Calculated properties

[DFT-r2SCAN] rhombohedral Cu2NiRu (R3m): average Fermi velocity = 3.566 10⁵ m/s, GH = 83.83 GPa, VRH Young's modulus = 221.8 GPa, elastic stiffness constant C11 = 357.9 GPa, elastic stiffness constant C12 = 162.1 GPa, elastic stiffness constant C13 = 124.4 GPa
[SOGGA] L12 AgPt3 (Pm-3m) (remark: doubtful): average Fermi velocity = 3.908 10⁵ m/s
[WC] tetragonal Al2RhTa (P4/mmm) (remark: doubtful): average Fermi velocity = 5.010 10⁵ m/s
[HISS] Pd3Cu (Pm-3m) (remark: doubtful): average Fermi velocity = 5.090 10⁵ m/s
[DFT-PBEsol] tetragonal RhMnZr2 (P4/mmm): average Fermi velocity = 3.294 10⁵ m/s, GH = 63.71 GPa, VRH Young's modulus = 170.8 GPa, elastic stiffness constant C11 = 303.6 GPa, elastic stiffness constant C12 = 109.2 GPa, elastic stiffness constant C13 = 118.8 GPa
[rev-vdW-DF2] cubic IrMn3 (Pm-3m) (remark: doubtful): average Fermi velocity = 3.303 10⁵ m/s
[DFT-r2SCAN] TmS (Fm-3m): average Fermi velocity = 0.750 10⁵ m/s, DOS spin polarization near EF = -92.93 %, maximum atom-resolved spin moment = 1.253 μ_B; vs measured: ordered moment 4 μB (powder, for Tm, 1.7 K, neutron diffraction)
[DFT-r2SCAN] trigonal niobium hemicarbide (P-3m1) (remark: doubtful): average Fermi velocity = 3.140 10⁵ m/s
[DFT-PBEsol] ScZrInGa (P4mm) (remark: doubtful): average Fermi velocity = 2.535 10⁵ m/s
[DFT-r2SCAN] tetragonal SnIn (I4_1/amd): average Fermi velocity = 12.70 10⁵ m/s
[DFT-PBEsol] orthorhombic tantalum monoboride (Cmcm) (remark: doubtful): average Fermi velocity = 6.173 10⁵ m/s
[r2SCAN+rVV10] LaYNiCu (Amm2) (remark: doubtful): average Fermi velocity = 3.213 10⁵ m/s